First-principles data

* 2H-WSe<sub>2</sub>, (0001) plane strained biaxially by -2%: PBE+D3(BJ) V/N 19.2 Å3/atom; vs observed: unstrained WSe2 (P63/mmc): volume = 20.26 Å³/atom (diffraction)
* CuSn<sub>2</sub>GeO<sub>4</sub> [Cm]: rev-vdW-DF2 V/N 15.0 Å3/atom
* ordered W<sub>0.75</sub>Mo<sub>0.25</sub>Ge<sub>0.25</sub>Si<sub>1.75</sub> [Imm2], (001) plane strained biaxially by +1.2%: PET-OMat-S (machine-learned potential) V/N 14.1 Å3/atom
* ordered W<sub>0.5</sub>Mo<sub>0.5</sub>O<sub>3</sub> [P4cc]: DFT-r2SCAN V/N 13.6 Å3/atom